{"compound": "Ru3 Sc1 Ti2", "space_group": "P4/mmm", "method": "r²SCAN", "formation energy per atom [eV atom⁻¹]": -0.79}
{"compound": "Ge2 Ir1 (110) surface", "space_group": "Fm-3m", "system": "t_film = 8.4 Å", "method": "r2SCAN+SOC", "WF [eV]": 4.76}
{"compound": "KHfO3", "space_group": "C2/m", "method": "TASK", "remark": "doubtful", "reciprocal of the direction-averaged inverse hole effective mass [m_e]": 4.037}
{"compound": "La4Co3NiO10", "space_group": "P-1", "method": "GGA-PBEsol", "net magnetic moment μ [Bohr magnetons per atom]": 0.30}
{"compound": "enargite-type Cu3PSe4", "method": "CAM-B3LYP", "calculated largest Eg near the Fermi energy [eV]": 3.673, "calculated HOMO-LUMO energy gap ΔEHL [eV]": 3.673, "experiment": "optical gap 1.4 eV (at room temperature, by diffuse reflectance, on a powder)"}
{"compound": "Hf1 Mg2 Rh4 Zr1", "space_group": "P4/mmm", "system": "Hf-site Y, sublattice concentration 1/4", "method": "r2SCAN+rVV10", "N(E) within ~0.4 eV of EF [states/eV per atom]": 0.249}
{"compound": "Fe2 Ga5 In1 Sc8", "space_group": "I4/mmm", "method": "HSE", "calculated bandgap energy [eV]": 0.00}
{"compound": "Ag1 Au7 Ga2 Sb2", "space_group": "I4/mmm", "system": "neutral vacant Sb site, 24-site supercell", "method": "r²SCAN", "N(E) within ~0.4 eV of EF [states/eV per atom]": 0.369}